Simulation summary

formula  symmetry  method  formation enthalpy [eV atom⁻¹]  observed
Sc2Ge2O7  P-1  r2SCAN  -2.68  -
Ca3Hg  Pnma  r2SCAN  -0.35  formation enthalpy -118 kJ/mol (298 K, Knudsen effusion mass spectrometry)
MgPd2Sn2  Pmmn  r2SCAN  -0.55  -
CdI2-type NiO2  -  r2SCAN+U  -0.69  -
CuPt2S4  P2/m  HSEsol  -0.49  -
eta-MgZn2  P63/mmc  r2SCAN  -0.17  formation enthalpy -32.7 kJ/mol, or -0.113 eV/atom (298 K, tin solution calorimetry)
ZnInAsSe  R3m  HSE06  -0.56  -
InAl7N8  Cm  r2SCANh  -1.42  -